Formula  Symmetry  Case  Theory  V/N [A^3/atom]  experiment
beta-cristobalite AlPO₄  F4̄3m  -  BLYP  18.2  AlPO4 (P3121): volume = 12.86 Å³/atom (diffraction)
InAl  Pmmn  -  DFT (PBEsol)  22.2  -
γ′-NbCo₃  -  -  SCAN  11.6  -
BaZrO₃  I4/mcm  -  rVV10  15.2  BaZrO3 (Pm-3m): volume = 14.73 Å³/atom (diffraction)
HfMoS4  C2/c  -  rVV10  20.5  -
KMgTlF₄  I4mm  -  mBEEF  16.0  -
Sr₂CaInN  P4/mmm  -  WC  26.7  -
Sr₂NiP  Amm2  -  SevenNet-0 (machine-learned potential)  26.2  -
WMo₂S₂Se₄  Cm  [010] axis strained uniaxially by +2.4%  PET-MAD-S 1.6+D3(BJ) (machine-learned potential)  20.0  -
Ti2WAl3  Cmmm  -  PET-MAD-S 1.6 (machine-learned potential)  15.7  -
Cu₂CdGeS₂Se₂  Fmm2  -1.2% biaxial strain parallel to (001)  SCAN+rVV10  20.9  -
H₂As₂ZrO₆  P3̄m1  -  SevenNet-l3i5+D3(BJ) (machine-learned potential)  14.6  -
PtCu  Pmmn  -  vdW-DF-cx  13.5  -
wurtzite SiGe  P63mc  -  GFN1-xTB (tight binding)  23.2  -
Ta₂Nb₂AsP₃  Cm  -  hybrid DFT (HSE06)  16.0  -
ZrAl3-type Pd₃In  -  -  optB86b-vdW  16.0  -